Task: estimate the LDA result for rhombohedral lithium aluminum disulfide in R3m.
Answer: atomic volume 16.7 Å³ per atom

Q: What does r²SCAN give for tetragonal In₄AlN₄As in I4̄m2?
A: The atomic volume is 16.4 Å³ per atom.

Q: What does SevenNet-0 (machine-learned potential) give for rhombohedral ScTi₂FeO₆ in R3?
A: The atomic volume is 11.0 Å³ per atom.

Task: estimate the GGA-PBEsol result for rock-salt LiBr in Fm-3m.
Answer: atomic volume 19.8 Å³ per atom
Measurements on LiBr (Fm-3m) find a volume of 20.81 Å³/atom (diffraction).

Q: What does r²SCAN give for hexagonal Ti₂AlN in P6₃/mmc (ε_[0001] = +1.6%, uniaxial)?
A: The atomic volume is 13.2 Å³ per atom.

Q: What does GGA-PBEsol give for triclinic Rb₂PbHfSe₄ in P1̄ (ordered P1̄ structure)?
A: The atomic volume is 29.4 Å³ per atom.

Task: estimate the rVV10 result for monoclinic C₂₂H₁₄N₂ in P2₁/c (under an applied pressure of 1.5 GPa).
Answer: atomic volume 8.5 Å³ per atom
As measured, C22H14N2 (P21/c) at ambient pressure has a volume of 9.59 Å³/atom (293 K, diffraction).

Q: What does r²SCAN+D3(BJ) give for monoclinic C₆N₆O₃ in P2₁/c?
A: The atomic volume is 13.0 Å³ per atom.
As measured, it has a volume of 13.90 Å³/atom (293 K, diffraction).

Q: What does HSE06+D3 give for triclinic C₆H₄F₈N₂O₆ in P1̄ (under an applied pressure of 2 GPa)?
A: The atomic volume is 9.6 Å³ per atom.
Measurements on C6H4F8N2O6 (P-1) at ambient pressure find a volume of 11.69 Å³/atom (293 K, diffraction).

Q: What does HSEsol give for orthorhombic Zr₃Bi₂P in Cmcm?
A: The atomic volume is 21.8 Å³ per atom.

Q: What does MS-PBEl give for ZrNbSi2Bi2 in P4mm?
A: The atomic volume is 20.4 Å³ per atom.

Q: What does LDA give for tetragonal CsMg₄SbAs₂ in P4/mmm (+2% (100) biaxial strain)?
A: The atomic volume is 28.0 Å³ per atom.

Task: estimate the rVV10 result for monoclinic CF₂OS in P2₁/c (remark: doubtful).
Answer: atomic volume 15.2 Å³ per atom

Q: What does GGA-PBEsol give for TiCo7 in Fm-3m?
A: The atomic volume is 10.7 Å³ per atom.

Task: estimate the r²SCAN result for tetragonal ordered Cd₀.₂Hg₀.₈Se in I4̄.
Answer: atomic volume 29.5 Å³ per atom

Task: estimate the PET-OMat-S (machine-learned potential) result for hexagonal ZrCo₆Pb₄Si₂ in P6̄m2.
Answer: atomic volume 15.9 Å³ per atom

Task: estimate the Stillinger-Weber (force field) result for trigonal Hg₃ZnS₂Se₂ in P3m1.
Answer: atomic volume 25.1 Å³ per atom

Q: What does LDA give for Nb3Rh in Pm-3n?
A: The atomic volume is 16.3 Å³ per atom.
Experimentally, it has a volume of 16.73 Å³/atom (diffraction).

Task: estimate the r²SCAN result for Ni7Sb in Fm-3m.
Answer: atomic volume 11.6 Å³ per atom

Task: estimate the r²SCAN+D3(BJ) result for monoclinic C₅H₈O₃S₂ in P2₁/c.
Answer: atomic volume 10.8 Å³ per atom
When it is measured, the volume is 11.37 Å³/atom (150 K, diffraction).

Task: estimate the BEEF-vdW result for orthorhombic NbRuSi in Pnma.
Answer: atomic volume 15.0 Å³ per atom

Task: estimate the EAM (force field) result for orthorhombic NiAg₂Cu₅ in Pmmm (remark: doubtful: it relaxed to a cell whose proportions differ from the given one's by over 8%).
Answer: atomic volume 13.5 Å³ per atom

Task: estimate the PET-OMAD-S (machine-learned potential) result for cubic CsHgBr₃ in Pm3̄m.
Answer: atomic volume 33.9 Å³ per atom
Experimentally, it has a volume of 38.42 Å³/atom (diffraction).

Q: What does GGA-PBEsol give for tetragonal Sr₅Ca in P4/mmm?
A: The atomic volume is 49.3 Å³ per atom.

Q: What does HSE06+D3 give for monoclinic C₃H₉ClSi in P2₁/m (under an applied pressure of 4 GPa)?
A: The atomic volume is 8.7 Å³ per atom.

Task: estimate the optPBE-vdW result for tetragonal Ta₂MnAu₉ in P4/mmm.
Answer: atomic volume 18.1 Å³ per atom

Q: What does MACE-MPA-0 (machine-learned potential) give for tetragonal Zr₂RuGe₂ in P4/mbm (ε_[110] = -0.5%, uniaxial) (remark: doubtful: it relaxed to a cell whose proportions differ from the given one's by over 8%)?
A: The atomic volume is 17.5 Å³ per atom.

Q: What does PET-OMat-S (machine-learned potential) give for tetragonal GdCuSi in P4/nmm?
A: The atomic volume is 18.8 Å³ per atom.

Q: What does GGA-PBEsol give for tetragonal TaOF₂ in P4/mmm?
A: The atomic volume is 15.9 Å³ per atom.

Task: estimate the PET-OMat-S (machine-learned potential) result for trigonal Hf₂NiCu₃AlGa in P3m1 (+2.25% (0001) biaxial strain).
Answer: atomic volume 15.4 Å³ per atom

Q: What does r²SCAN+D3(BJ) give for C18H16Cl2N4Pd in P-1?
A: The atomic volume is 10.2 Å³ per atom.
Measurements on it find a volume of 10.46 Å³/atom (100 K, diffraction).

Task: estimate the GGA-PBEsol result for trigonal Mg₃Cu₂Zn₂P₄ in P3̄m1.
Answer: atomic volume 16.1 Å³ per atom